Relaxed structures from a DFT study of Ru on Zr's site in Pb2ZrTiO6 (R3m)

They can include metastable forms and reference structures, such as a clean host or a free molecule. Learned potentials proposed many of the starting structures, and made any amorphous part.

A periodic cell (O78Pb26RuTi13Zr12, charge +2, atomic moments summing to 1.8 μB), relaxed in r2SCAN with forces of up to 0.13 eV/Å left:
130
Lattice="11.4679 -3.3105 4.7477 8.6009 1.6552 -9.4954 2.867 8.2762 9.4954" pbc="T T T"
O 9.982 2.413 -7.642
Ti 8.616 1.665 -6.283
O 7.162 0.84 -5.366
O 8.626 3.306 -5.356
O 10.026 0.805 -5.336
O 12.917 0.824 -5.312
Pb 11.421 3.314 -4.817
Zr 11.479 -0.017 -3.891
Zr 17.223 0.037 -3.942
Zr 8.598 4.969 -3.899
O 13.006 -0.893 -2.9
O 15.729 -0.9 -2.923
O 18.719 -0.92 -2.932
O 11.429 1.737 -2.883
O 5.722 1.751 -2.896
O 17.19 1.754 -2.897
O 7.084 4.073 -2.904
O 10.112 4.067 -2.902
O 12.817 4.069 -2.892
Pb 8.627 1.635 -2.517
Pb 14.398 1.653 -2.461
Pb 11.463 6.645 -2.476
Ti 11.517 3.313 -1.56
Ti 14.329 -1.654 -1.528
Ti 5.74 3.318 -1.538
Ti 17.211 3.313 -1.537
O 2.892 -0.008 -0.592
O 8.628 0.044 -0.597
O 14.34 0.003 -0.598
O 4.341 2.452 -0.599
O 7.244 2.473 -0.588
O 9.97 2.456 -0.563
O 12.887 2.469 -0.597
O 15.768 2.475 -0.588
O 18.649 2.479 -0.607
O 11.456 4.949 -0.612
O 17.215 4.975 -0.599
O 12.908 7.439 -0.601
O 10.046 7.456 -0.596
Pb 5.763 -0.029 -0.128
Pb 11.464 -0.011 -0.112
Pb 17.2 0.021 -0.073
Pb 8.588 4.898 -0.103
Pb 14.363 4.957 -0.059
Ru 8.62 1.647 0.682
Zr 11.434 6.576 0.839
Zr 2.917 1.626 0.875
Zr 14.329 1.644 0.863
O 7.266 0.869 1.648
O 9.967 0.847 1.657
O 8.597 3.23 1.677
O 11.416 -1.503 1.822
O 4.503 0.811 1.834
O 12.738 0.812 1.823
O 2.896 3.396 1.846
O 14.34 3.412 1.843
O 7.268 5.634 1.829
O 9.943 5.634 1.826
O 18.723 5.731 1.838
O 13.013 5.787 1.84
O 11.521 8.341 1.843
O 15.843 0.766 1.877
O 20.083 3.405 1.852
O 15.706 5.749 1.855
Pb 14.175 8.142 2.245
Pb 8.585 8.463 2.245
Pb 14.481 -1.758 2.261
Pb 8.621 -1.622 2.265
Pb 5.783 3.279 2.273
Pb 11.431 3.271 2.265
Pb 17.216 3.349 2.276
Ti 5.66 -0.055 3.244
Ti 11.575 -0.048 3.247
Ti 14.34 4.934 3.226
Ti 8.608 5.034 3.238
Ti 20.078 4.975 3.212
O 7.201 -0.796 4.101
O 10.038 -0.798 4.1
O 5.79 1.642 4.12
O 11.447 1.645 4.112
O 4.323 4.129 4.136
O 7.199 4.089 4.121
O 10.021 4.096 4.112
O 12.894 4.129 4.134
O 20.071 6.637 4.117
O 12.926 -0.831 4.181
O 17.228 1.641 4.151
O 15.778 4.123 4.158
O 18.641 4.142 4.151
O 8.606 6.597 4.176
O 14.322 6.608 4.152
Pb 8.595 1.673 4.625
Pb 14.372 1.654 4.702
Pb 5.704 6.622 4.693
Pb 11.505 6.622 4.685
Pb 17.22 6.573 4.689
Zr 5.749 3.295 5.575
Zr 11.461 3.298 5.576
Zr 17.237 3.287 5.606
Zr 8.624 8.277 5.584
O 7.257 2.436 6.602
O 9.95 2.427 6.594
O 12.981 2.415 6.582
O 15.686 2.443 6.59
O 17.231 5.044 6.601
O 5.763 5.064 6.575
O 11.462 5.061 6.596
O 4.376 7.399 6.598
O 10.145 7.43 6.595
O 12.823 7.391 6.598
O 7.07 7.456 6.593
Pb 11.49 0.036 7.025
Pb 8.599 4.92 7.026
Pb 14.348 4.925 7.021
Ti 14.349 1.645 7.963
Ti 5.739 6.599 7.967
Ti 11.476 6.603 7.952
O 12.92 0.811 8.895
O 14.352 3.311 8.895
O 7.184 5.799 8.892
O 10.04 5.815 8.889
O 12.912 5.799 8.888
O 15.778 5.799 8.902
O 18.654 5.808 8.885
Pb 11.472 3.314 9.426
Pb 2.898 8.229 9.433
Zr 14.333 4.982 10.349
Zr 8.611 4.984 10.352
O 12.822 4.088 11.337
O 8.696 6.776 11.319

A periodic cell (O78Pb26RuTi13Zr12, charge +4), relaxed in r2SCAN:
130
Lattice="11.4679 -3.3105 4.7477 8.6009 1.6552 -9.4954 2.867 8.2762 9.4954" pbc="T T T"
O 9.935 2.5 -7.589
Ti 8.62 1.668 -6.237
O 7.224 0.741 -5.317
O 12.973 0.718 -5.261
O 10.076 0.906 -5.282
O 8.498 3.304 -5.306
Pb 11.426 3.293 -4.794
Zr 17.214 0.036 -3.9
Zr 8.607 4.966 -3.851
Zr 11.462 -0.021 -3.832
O 12.936 -1.005 -2.86
O 18.658 -1.004 -2.883
O 15.655 -0.779 -2.862
O 17.312 1.754 -2.853
O 10.03 3.919 -2.851
O 7.021 4.206 -2.857
O 11.588 1.738 -2.847
O 5.912 1.757 -2.83
O 12.753 4.18 -2.847
Pb 8.614 1.648 -2.492
Pb 14.388 1.637 -2.436
Pb 11.476 6.67 -2.444
Ti 11.55 3.335 -1.551
Ti 14.339 -1.661 -1.482
Ti 5.676 3.34 -1.533
Ti 17.206 3.314 -1.492
O 4.409 2.354 -0.552
O 18.689 2.57 -0.557
O 11.335 4.93 -0.564
O 17.104 4.979 -0.554
O 10.097 7.531 -0.553
O 2.791 -0.005 -0.546
O 14.166 0.002 -0.546
O 8.395 0.143 -0.53
O 10.039 2.245 -0.542
O 15.819 2.374 -0.542
O 7.393 2.613 -0.543
O 12.94 2.57 -0.544
O 12.962 7.353 -0.55
Pb 5.734 -0.091 -0.093
Pb 11.556 0.001 -0.098
Pb 17.246 0.035 -0.066
Pb 8.569 4.988 -0.095
Pb 14.357 4.947 -0.018
Pb 11.495 9.886 -0.014
Ru 8.612 1.648 0.674
Zr 2.922 1.626 0.919
Zr 14.335 1.649 0.903
Zr 11.431 6.569 0.884
Zr 17.217 6.622 0.906
O 9.818 0.708 1.647
O 7.183 1.093 1.645
O 8.828 3.176 1.641
O 5.981 -1.498 1.856
O 11.548 -1.49 1.869
O 4.44 0.684 1.876
O 15.789 0.659 1.931
O 12.655 0.938 1.854
O 3.026 3.397 1.898
O 14.438 3.403 1.891
O 20.208 3.406 1.892
O 7.209 5.495 1.86
O 18.661 5.627 1.903
O 9.866 5.747 1.872
O 12.946 5.672 1.889
O 15.644 5.85 1.906
O 11.611 8.33 1.895
Pb 14.421 -1.795 2.292
Pb 8.599 -1.675 2.296
Pb 5.734 3.309 2.309
Pb 11.502 3.29 2.31
Pb 17.234 3.348 2.313
Pb 14.181 8.164 2.281
Pb 8.615 8.465 2.281
Ti 5.646 -0.065 3.301
Ti 11.584 -0.066 3.302
Ti 14.35 4.953 3.274
Ti 20.09 4.97 3.253
Ti 8.603 5.062 3.304
O 10.093 -0.873 4.149
O 7.255 -0.707 4.135
O 11.347 1.652 4.148
O 12.973 -0.744 4.241
O 5.677 1.632 4.166
O 17.118 1.625 4.211
O 7.246 4.002 4.155
O 12.946 4.045 4.176
O 18.729 3.996 4.205
O 4.374 4.22 4.182
O 10.065 4.2 4.161
O 15.832 4.218 4.214
O 8.496 6.61 4.232
O 14.203 6.612 4.202
O 19.973 6.623 4.173
Pb 8.6 1.664 4.673
Pb 14.374 1.669 4.744
Pb 5.702 6.635 4.732
Pb 11.479 6.648 4.685
Pb 17.201 6.592 4.733
Zr 5.756 3.302 5.61
Zr 11.458 3.276 5.602
Zr 8.631 8.299 5.642
Zr 17.239 3.291 5.653
O 7.2 2.341 6.642
O 12.928 2.327 6.633
O 9.899 2.523 6.636
O 15.638 2.548 6.643
O 5.884 5.066 6.634
O 11.59 5.061 6.649
O 10.078 7.318 6.641
O 7.016 7.564 6.642
O 17.342 5.041 6.66
O 4.322 7.323 6.653
O 12.736 7.544 6.678
Pb 14.402 4.904 7.049
Pb 11.47 0.03 7.056
Pb 8.566 4.921 7.058
Ti 11.478 6.503 7.928
Ti 14.34 1.645 8.019
Ti 5.73 6.6 8.017
O 12.971 0.73 8.949
O 10.097 5.735 8.946
O 18.705 5.92 8.945
O 14.246 3.312 8.955
O 15.827 5.715 8.956
O 7.256 5.937 8.95
O 12.944 5.917 8.951
Pb 11.477 3.279 9.456
Zr 14.32 4.994 10.383
O 12.765 4.19 11.394

A periodic cell (O78Pb26RuTi13Zr12, charge -4), relaxed in r2SCAN:
130
Lattice="11.4679 -3.3105 4.7477 8.6009 1.6552 -9.4954 2.867 8.2762 9.4954" pbc="T T T"
O 9.975 2.477 -7.594
Ti 8.625 1.644 -6.222
O 7.17 0.824 -5.316
O 10.03 0.814 -5.302
O 12.868 0.755 -5.318
O 15.761 0.799 -5.292
O 8.602 3.306 -5.306
Pb 11.546 3.332 -4.77
Zr 11.525 -0.007 -3.882
Zr 17.244 -0.02 -3.911
Zr 8.589 4.927 -3.863
O 18.741 -0.859 -2.86
O 15.661 -0.804 -2.857
O 5.661 1.775 -2.878
O 10.125 4.127 -2.871
O 12.99 -0.875 -2.83
O 17.116 1.74 -2.842
O 11.447 1.763 -2.847
O 7.115 4.056 -2.77
O 12.765 4.272 -2.775
Pb 14.525 1.604 -2.462
Pb 11.436 6.616 -2.431
Pb 8.778 1.728 -2.32
Ti 14.343 -1.659 -1.487
Ti 5.757 3.261 -1.486
Ti 11.568 3.347 -1.501
Ti 17.232 3.297 -1.512
O 8.963 -0.006 -0.778
O 2.769 -0.002 -0.557
O 4.191 2.521 -0.594
O 10.06 2.669 -0.597
O 17.252 4.982 -0.561
O 12.912 7.431 -0.573
O 10.053 7.453 -0.556
O 14.398 -0.004 -0.528
O 12.918 2.522 -0.524
O 15.775 2.499 -0.546
O 18.627 2.465 -0.547
O 11.407 5.001 -0.496
O 6.977 2.332 -0.426
Pb 5.937 -0.101 -0.091
Pb 8.777 4.722 -0.087
Pb 0.081 0.005 -0.012
Pb 11.317 0.005 -0.029
Pb 17.12 -0.018 -0.019
Pb 14.392 4.982 -0.006
Ru 8.176 1.079 0.855
Zr 2.958 1.621 0.896
Zr 14.29 1.654 0.906
Zr 11.479 6.616 0.905
O 11.493 -1.563 1.877
O 10.021 0.721 1.856
O 4.464 0.813 1.936
O 12.759 0.828 1.917
O 15.846 0.815 1.881
O 2.846 3.407 1.866
O 14.39 3.426 1.888
O 20.091 3.378 1.859
O 8.65 3.577 1.899
O 18.713 5.685 1.892
O 13.036 5.796 1.883
O 15.722 5.777 1.866
O 11.503 8.413 1.867
O 7.21 5.807 2.001
O 9.944 5.894 1.973
Pb 8.431 -1.417 2.085
Pb 10.994 2.937 2.073
Pb 6.127 3.322 2.106
Pb 14.391 -1.74 2.314
Pb 17.19 3.315 2.33
Pb 8.647 8.231 2.321
Pb 14.429 8.212 2.339
O 7.072 1.322 2.619
Ti 11.464 -0.077 3.258
Ti 5.751 0.139 3.335
Ti 14.305 4.918 3.253
Ti 8.63 4.975 3.267
Ti 20.083 4.975 3.283
O 11.358 1.646 4.15
O 14.35 6.628 4.144
O 10.013 -0.82 4.208
O 12.844 -0.842 4.237
O 17.152 1.624 4.236
O 7.174 4.046 4.188
O 4.277 4.14 4.224
O 10.01 4.145 4.223
O 15.783 4.141 4.165
O 18.622 4.092 4.161
O 12.935 4.223 4.287
O 20.006 6.503 4.329
O 8.56 6.643 4.253
O 5.448 1.496 4.6
Pb 8.613 1.644 4.62
Pb 11.564 6.516 4.65
Pb 14.44 1.601 4.712
Pb 5.762 6.673 4.729
Pb 17.274 6.655 4.701
Zr 11.482 3.25 5.576
Zr 5.751 3.337 5.632
Zr 17.263 3.304 5.621
Zr 8.659 8.265 5.644
O 12.871 7.25 6.494
O 12.959 2.401 6.617
O 15.641 2.505 6.614
O 11.387 5.022 6.61
O 5.788 5.11 6.621
O 17.22 5.086 6.606
O 4.364 7.378 6.626
O 7.041 7.494 6.623
O 9.965 2.437 6.676
O 7.255 2.48 6.674
O 10.143 7.434 6.671
Pb 14.425 4.863 7.033
Pb 11.574 -0.036 7.057
Pb 8.698 4.877 7.064
Ti 11.563 6.595 7.896
Ti 14.385 1.62 7.997
Ti 5.751 6.588 8.005
O 12.891 0.82 8.91
O 14.321 3.293 8.927
O 15.821 5.728 8.937
O 7.156 5.752 8.937
O 12.959 5.765 8.911
O 18.66 5.821 8.923
O 10.08 5.872 8.968
Pb 11.495 3.233 9.484
Zr 8.655 4.976 10.383
Zr 14.312 4.952 10.383
O 12.834 4.029 11.39
O 8.685 6.739 11.401

A periodic cell (O78Pb26RuTi13Zr12, charge -1, atomic moments summing to 1 μB), relaxed in r2SCAN:
130
Lattice="11.4679 -3.3105 4.7477 8.6009 1.6552 -9.4954 2.867 8.2762 9.4954" pbc="T T T"
O 9.958 2.421 -7.613
Ti 8.674 1.69 -6.24
O 10.003 0.798 -5.271
O 7.165 0.853 -5.311
O 12.864 0.863 -5.308
O 8.578 3.312 -5.304
O 15.701 0.779 -5.22
Pb 11.678 3.347 -4.839
Zr 11.563 0.009 -3.865
Zr 17.259 0.101 -3.906
Zr 8.676 4.993 -3.881
O 15.764 -0.98 -2.856
O 13.027 -0.905 -2.853
O 18.686 -0.94 -2.87
O 7.084 4.081 -2.876
O 12.82 4.076 -2.855
O 5.655 1.721 -2.79
O 11.401 1.727 -2.83
O 10.074 4.028 -2.818
O 17.106 1.669 -2.692
Pb 8.846 1.778 -2.488
Pb 14.574 1.823 -2.481
Pb 11.657 6.718 -2.475
Ti 17.304 3.368 -1.577
Ti 14.389 -1.61 -1.478
Ti 5.817 3.339 -1.512
Ti 11.542 3.342 -1.506
O 2.887 0.005 -0.55
O 12.907 7.474 -0.556
O 8.63 -0.025 -0.509
O 14.387 -0.024 -0.52
O 4.306 2.484 -0.526
O 7.162 2.478 -0.511
O 10.058 2.485 -0.521
O 12.884 2.456 -0.526
O 15.757 2.509 -0.481
O 18.587 2.457 -0.501
O 11.46 4.964 -0.549
O 17.173 4.976 -0.545
O 10.053 7.456 -0.537
Pb 17.329 0.2 -0.144
Pb 14.533 4.95 -0.091
Pb 5.835 0.079 -0.015
Pb 11.41 0.227 -0.036
Pb 8.769 4.809 -0.031
Ru 8.569 1.624 0.722
Zr 2.923 1.688 0.873
Zr 14.395 1.664 0.873
Zr 11.526 6.634 0.872
O 11.357 -1.531 1.917
O 4.364 0.742 1.896
O 15.81 0.728 1.949
O 9.939 0.751 1.897
O 12.764 0.806 1.882
O 8.485 3.242 1.899
O 2.79 3.385 1.947
O 14.264 3.386 1.922
O 20.017 3.388 1.917
O 7.255 5.64 1.911
O 9.986 5.651 1.883
O 12.961 5.705 1.918
O 15.708 5.709 1.885
O 18.71 5.696 1.903
O 11.448 8.363 1.895
O 7.107 0.781 1.973
Pb 14.62 -1.589 2.25
Pb 8.784 -1.399 2.19
Pb 6.059 3.312 2.194
Pb 11.684 3.432 2.218
Pb 8.709 8.55 2.224
Pb 17.436 3.401 2.263
Pb 14.492 8.357 2.29
Ti 5.816 0.033 3.241
Ti 11.577 0.003 3.241
Ti 14.411 4.988 3.241
Ti 8.66 5.069 3.245
Ti 20.155 5.01 3.266
Pb 8.88 1.834 4.114
O 10.019 -0.79 4.199
O 12.875 -0.8 4.235
O 5.646 1.642 4.238
O 17.208 1.634 4.216
O 11.38 1.654 4.173
O 9.984 4.045 4.172
O 7.189 4.106 4.194
O 12.89 4.148 4.192
O 15.733 4.085 4.232
O 18.633 4.163 4.204
O 14.338 6.614 4.195
O 20.081 6.587 4.242
O 4.246 4.134 4.276
O 8.635 6.57 4.254
Pb 14.479 1.754 4.681
Pb 5.806 6.7 4.727
Pb 11.614 6.688 4.695
Pb 17.353 6.651 4.711
Zr 5.836 3.332 5.608
Zr 11.508 3.338 5.61
Zr 17.295 3.316 5.618
Zr 8.683 8.33 5.611
O 12.957 2.393 6.614
O 15.69 2.423 6.631
O 11.401 5.059 6.64
O 4.371 7.376 6.627
O 7.103 7.406 6.629
O 12.849 7.38 6.623
O 9.964 2.42 6.66
O 17.163 5.018 6.658
O 5.703 5.057 6.653
O 10.127 7.397 6.653
O 7.159 2.374 6.753
Pb 11.685 0.123 7.012
Pb 14.514 4.998 7.043
Pb 8.762 5.068 7.042
Ti 14.438 1.668 8.002
Ti 5.802 6.657 8.012
Ti 11.532 6.664 7.989
O 12.877 0.879 8.946
O 14.336 3.327 8.926
O 10.028 5.811 8.944
O 15.784 5.784 8.943
O 18.623 5.742 8.959
O 7.162 5.792 8.964
O 12.883 5.767 8.953
Pb 11.597 3.345 9.454
Pb 2.915 8.274 9.475
Zr 8.677 4.991 10.378
Zr 14.382 5.027 10.369
O 12.852 4.054 11.369
O 8.544 6.71 11.416

A periodic cell (O78Pb26RuTi13Zr12, charge +3, atomic moments summing to 0.9 μB), relaxed in r2SCAN:
130
Lattice="11.4679 -3.3105 4.7477 8.6009 1.6552 -9.4954 2.867 8.2762 9.4954" pbc="T T T"
O 9.938 2.483 -7.588
Ti 8.613 1.67 -6.227
O 12.958 0.745 -5.259
O 7.204 0.768 -5.314
O 10.063 0.885 -5.284
O 8.527 3.312 -5.307
Pb 11.42 3.311 -4.777
Zr 17.21 0.042 -3.89
Zr 11.461 -0.014 -3.834
Zr 8.599 4.976 -3.847
O 12.946 -0.98 -2.855
O 18.666 -0.989 -2.882
O 15.667 -0.808 -2.866
O 10.06 3.977 -2.853
O 7.036 4.175 -2.851
O 11.546 1.741 -2.837
O 5.846 1.757 -2.834
O 17.292 1.756 -2.841
O 12.769 4.152 -2.845
Pb 8.583 1.649 -2.483
Pb 14.378 1.655 -2.418
Pb 11.466 6.655 -2.432
Ti 14.327 -1.65 -1.476
Ti 5.705 3.327 -1.501
Ti 11.525 3.327 -1.533
Ti 17.201 3.319 -1.484
O 11.368 4.942 -0.564
O 2.819 -0.002 -0.543
O 14.22 0.007 -0.545
O 8.483 0.084 -0.539
O 10.014 2.328 -0.522
O 4.376 2.389 -0.55
O 15.804 2.405 -0.537
O 12.927 2.55 -0.547
O 7.313 2.577 -0.537
O 18.678 2.558 -0.55
O 17.119 4.983 -0.547
O 12.949 7.374 -0.545
O 10.085 7.524 -0.547
Pb 5.725 -0.069 -0.092
Pb 11.508 0.01 -0.078
Pb 8.559 4.949 -0.084
Pb 17.217 0.037 -0.04
Pb 14.347 4.948 -0.012
Pb 11.485 9.885 -0.008
Ru 8.618 1.65 0.708
Zr 2.91 1.627 0.925
Zr 14.329 1.647 0.913
Zr 11.423 6.569 0.892
Zr 17.206 6.629 0.912
O 7.217 1.002 1.638
O 9.894 0.765 1.683
O 8.775 3.192 1.685
O 5.945 -1.494 1.861
O 11.513 -1.49 1.875
O 4.457 0.72 1.875
O 15.803 0.692 1.927
O 12.676 0.913 1.867
O 2.992 3.397 1.902
O 14.417 3.411 1.893
O 20.177 3.412 1.902
O 7.216 5.524 1.865
O 9.88 5.716 1.877
O 12.957 5.702 1.892
O 18.672 5.66 1.901
O 15.65 5.835 1.911
O 11.589 8.335 1.896
Pb 14.429 -1.774 2.308
Pb 8.596 -1.658 2.308
Pb 5.718 3.32 2.321
Pb 11.461 3.272 2.329
Pb 17.218 3.338 2.328
Pb 14.162 8.155 2.285
Pb 8.598 8.469 2.287
Ti 5.644 -0.059 3.304
Ti 11.568 -0.056 3.308
Ti 14.339 4.95 3.276
Ti 20.078 4.971 3.262
Ti 8.599 5.056 3.304
O 7.24 -0.722 4.144
O 10.079 -0.856 4.163
O 12.957 -0.76 4.238
O 5.703 1.638 4.166
O 17.133 1.642 4.203
O 11.366 1.653 4.164
O 7.232 4.025 4.164
O 18.698 4.043 4.208
O 12.924 4.066 4.178
O 4.359 4.201 4.186
O 10.049 4.176 4.173
O 15.811 4.203 4.219
O 8.511 6.608 4.232
O 14.224 6.614 4.202
O 19.99 6.632 4.175
Pb 8.602 1.674 4.684
Pb 5.697 6.636 4.74
Pb 11.484 6.63 4.72
Pb 17.202 6.586 4.742
Pb 14.366 1.665 4.752
Zr 5.751 3.303 5.62
Zr 11.459 3.299 5.627
Zr 8.619 8.295 5.637
Zr 17.231 3.296 5.659
O 7.207 2.359 6.649
O 12.943 2.355 6.641
O 9.905 2.515 6.648
O 15.654 2.511 6.648
O 5.851 5.069 6.635
O 10.084 7.346 6.647
O 7.02 7.542 6.641
O 17.319 5.044 6.661
O 11.555 5.071 6.653
O 4.331 7.343 6.658
O 12.763 7.487 6.663
Pb 11.462 0.032 7.069
Pb 8.593 4.933 7.074
Pb 14.36 4.939 7.067
Ti 14.336 1.656 8.023
Ti 5.73 6.599 8.021
Ti 11.471 6.577 7.982
O 10.085 5.743 8.947
O 7.241 5.912 8.949
O 12.939 5.886 8.946
O 18.69 5.895 8.941
O 12.958 0.753 8.952
O 14.271 3.317 8.958
O 15.813 5.737 8.96
Pb 11.466 3.31 9.471
Zr 14.324 4.995 10.397
O 12.771 4.177 11.395

A periodic cell (O36Pb12RuTi6Zr5, atomic moments summing to 1.9 μB), relaxed in r2SCAN with forces of up to 0.21 eV/Å left:
60
Lattice="5.7339 -6.621 -4.7477 -2.867 8.2762 -4.7477 5.7339 6.621 4.7477" pbc="T T T"
O 4.21 2.506 -7.668
Ti 2.919 1.631 -6.242
O 5.777 -1.71 -5.277
O 4.339 0.828 -5.328
O 2.826 3.287 -5.28
O 7.131 5.741 -5.29
O 4.308 5.775 -5.3
O 1.389 5.8 -5.222
Pb 5.894 3.306 -4.866
Pb 0.2 3.278 -4.803
Zr 5.777 -0.02 -3.891
Zr 8.71 4.942 -3.915
Zr 2.944 4.958 -3.874
O 1.319 9.027 -2.982
O 7.28 -0.922 -2.871
O 5.81 1.744 -2.869
O 7.128 4.11 -2.874
O 8.572 6.694 -2.88
O 2.811 6.753 -2.868
O 4.128 9.118 -2.876
O 4.22 -0.827 -2.848
O 1.385 4.085 -2.848
O 4.422 4.099 -2.817
O 7.239 9.017 -2.84
Pb 6.041 -3.434 -2.529
Pb 2.808 1.51 -2.49
Pb 5.993 6.465 -2.5
Pb 0.18 6.795 -2.524
Pb 8.61 1.766 -2.431
Ti 2.935 -1.704 -1.503
Ti 8.626 -1.615 -1.472
Ti 0.032 3.328 -1.519
Ti 5.713 3.263 -1.514
Ti 2.995 8.216 -1.479
O 2.811 -0.014 -0.552
O 10.077 2.425 -0.558
O 7.204 2.467 -0.581
O 5.808 4.95 -0.565
O 1.441 7.46 -0.593
O 2.766 9.909 -0.587
O 4.285 12.378 -0.599
O 8.581 -0.03 -0.529
O 1.488 2.458 -0.511
O 4.342 2.454 -0.487
O 7.23 7.421 -0.55
O 4.328 7.483 -0.51
Pb 0.1 0.028 -0.051
Pb 5.724 0.035 -0.07
Pb 2.868 4.817 -0.021
Pb 8.619 4.944 -0.032
Ru 2.873 1.622 0.738
Zr 8.636 1.648 0.898
Zr 5.735 6.566 0.876
O 2.76 3.302 1.819
O 8.587 3.412 1.878
O 4.251 5.655 1.907
O 7.284 5.761 1.874
O 5.87 8.33 1.883
O 4.387 10.597 1.9
Pb 5.725 3.279 2.287

A periodic cell (O78Pb26RuTi13Zr12, atomic moments summing to 1.9 μB), relaxed in r2SCAN:
130
Lattice="11.4679 -3.3105 4.7477 8.6009 1.6552 -9.4954 2.867 8.2762 9.4954" pbc="T T T"
O 9.956 2.431 -7.622
Ti 8.617 1.665 -6.252
O 7.171 0.826 -5.324
O 10.045 0.826 -5.325
O 12.92 0.822 -5.311
O 8.593 3.31 -5.328
Pb 11.49 3.317 -4.771
Zr 11.482 -0.015 -3.861
Zr 17.218 0.018 -3.889
Zr 8.602 4.96 -3.864
O 12.999 -0.881 -2.865
O 15.708 -0.891 -2.888
O 18.706 -0.918 -2.89
O 11.464 1.746 -2.868
O 5.71 1.751 -2.867
O 17.205 1.756 -2.87
O 7.079 4.067 -2.867
O 10.116 4.069 -2.876
O 12.817 4.08 -2.866
Pb 8.623 1.627 -2.434
Pb 14.356 1.683 -2.427
Pb 11.455 6.617 -2.437
Ti 14.32 -1.648 -1.49
Ti 5.728 3.327 -1.505
Ti 11.471 3.301 -1.499
Ti 17.201 3.298 -1.505
O 2.834 0.008 -0.569
O 14.333 -0.003 -0.559
O 4.321 2.449 -0.562
O 12.904 2.482 -0.572
O 15.768 2.453 -0.559
O 18.633 2.485 -0.562
O 11.463 4.978 -0.588
O 17.174 4.965 -0.576
O 10.047 7.485 -0.565
O 12.896 7.455 -0.568
O 8.572 -0.009 -0.531
O 7.197 2.458 -0.544
O 10.026 2.5 -0.537
Pb 5.849 0.028 -0.031
Pb 11.417 0.03 -0.046
Pb 17.201 0.015 -0.038
Pb 8.617 4.862 -0.025
Pb 14.354 4.961 -0.026
Ru 8.603 1.65 0.733
Zr 2.907 1.647 0.901
Zr 14.327 1.646 0.898
Zr 11.454 6.594 0.88
O 11.398 -1.502 1.85
O 7.09 0.906 1.814
O 9.962 0.868 1.764
O 8.488 3.335 1.801
O 4.401 0.757 1.89
O 12.725 0.832 1.856
O 15.834 0.756 1.907
O 2.839 3.415 1.886
O 14.342 3.409 1.868
O 20.098 3.399 1.879
O 7.266 5.725 1.887
O 9.957 5.675 1.873
O 15.696 5.746 1.88
O 18.691 5.681 1.866
O 13.005 5.761 1.864
O 11.497 8.357 1.873
Pb 6.018 3.152 2.215
Pb 14.469 -1.77 2.298
Pb 8.626 -1.538 2.282
Pb 11.381 3.252 2.284
Pb 17.229 3.393 2.318
Pb 14.299 8.236 2.305
Pb 8.594 8.39 2.296
Ti 14.322 4.949 3.247
Ti 5.713 -0.018 3.256
Ti 11.549 -0.033 3.274
Ti 8.595 5.005 3.262
Ti 20.078 4.99 3.251
O 10.02 -0.794 4.141
O 10.008 4.092 4.145
O 7.197 -0.784 4.156
O 12.901 -0.808 4.206
O 17.207 1.636 4.2
O 5.727 1.654 4.186
O 11.424 1.653 4.153
O 7.171 4.124 4.183
O 12.885 4.133 4.16
O 15.762 4.133 4.181
O 18.621 4.154 4.178
O 8.612 6.6 4.207
O 14.316 6.622 4.176
O 20.049 6.639 4.155
O 4.258 4.177 4.26
Pb 8.628 1.651 4.667
Pb 14.351 1.682 4.747
Pb 5.7 6.608 4.729
Pb 11.493 6.638 4.715
Pb 17.232 6.59 4.723
Zr 5.743 3.306 5.609
Zr 11.455 3.317 5.61
Zr 17.227 3.292 5.639
Zr 8.614 8.273 5.62
O 7.237 2.423 6.638
O 12.958 2.437 6.607
O 9.933 2.453 6.627
O 15.647 2.49 6.632
O 5.762 5.078 6.623
O 11.453 5.084 6.605
O 17.21 5.058 6.619
O 4.354 7.399 6.624
O 10.127 7.431 6.634
O 12.799 7.434 6.622
O 7.04 7.479 6.622
Pb 11.521 0.036 7.067
Pb 8.6 4.903 7.071
Pb 14.353 4.891 7.065
Ti 14.38 1.626 8.007
Ti 5.736 6.603 8.011
Ti 11.469 6.613 7.993
O 12.884 0.831 8.917
O 14.307 3.326 8.92
O 7.159 5.791 8.931
O 10.026 5.778 8.912
O 12.903 5.808 8.909
O 15.778 5.781 8.933
O 18.658 5.811 8.908
Pb 11.495 3.28 9.46
Pb 2.9 8.224 9.467
Zr 8.618 4.978 10.377
Zr 14.32 4.983 10.374
O 12.792 4.11 11.36
O 8.671 6.737 11.372

A periodic cell (O36Pb12RuTi6Zr5, charge +2, atomic moments summing to 1.9 μB), relaxed in r2SCAN with forces of up to 0.12 eV/Å left:
60
Lattice="5.7339 -6.621 -4.7477 -2.867 8.2762 -4.7477 5.7339 6.621 4.7477" pbc="T T T"
O 4.235 2.327 -7.606
Ti 2.937 1.665 -6.274
O 5.663 -1.726 -5.262
O 4.29 5.737 -5.302
O 7.056 5.669 -5.272
O 4.167 0.729 -5.182
O 2.767 3.242 -5.248
Pb 5.991 3.438 -5.18
O 1.353 5.698 -5.217
Pb 0.274 3.475 -5.127
Pb 3.101 -1.525 -4.95
Zr 8.678 4.999 -3.971
Zr 5.83 0.03 -3.908
Zr 2.956 5.027 -3.91
O 1.22 9.033 -2.97
O 7.065 4.007 -2.851
O 4.253 -1.008 -2.829
O 7.208 -1.023 -2.827
O 1.344 3.978 -2.825
O 8.452 6.596 -2.757
O 4.144 8.985 -2.835
O 7.143 8.966 -2.807
O 4.245 3.968 -2.726
O 2.684 6.653 -2.728
Pb 5.815 -3.132 -2.557
O 5.559 1.603 -2.639
Pb 3.077 1.828 -2.598
Pb 8.871 1.761 -2.59
Pb 0.199 6.774 -2.594
Pb 6.028 6.766 -2.598
Ti -0.003 3.388 -1.637
Ti 5.855 3.371 -1.643
Ti 2.904 -1.599 -1.534
Ti 8.617 -1.558 -1.504
Ti 2.998 8.219 -1.49
O 1.313 7.532 -0.56
O 2.711 9.884 -0.563
O 2.83 -0.01 -0.475
O 8.624 -0.047 -0.527
O 9.995 2.454 -0.491
O 5.614 4.891 -0.512
O 7.116 7.431 -0.529
O 4.281 12.408 -0.52
O 1.391 2.309 -0.386
O 4.093 2.406 -0.389
O 7.007 2.404 -0.446
O 4.184 7.405 -0.395
Pb 0.025 0.218 -0.223
Pb 5.697 0.312 -0.229
Pb 3.153 4.894 -0.216
Ru 2.769 1.625 0.777
Zr 8.599 1.71 0.846
Zr 5.822 6.616 0.846
O 2.696 3.068 1.887
O 4.218 5.555 1.885
O 7.217 5.642 1.943
O 4.297 10.594 1.957
O 8.511 3.286 2.065
O 5.592 8.195 2.098
Pb 5.909 3.441 2.153
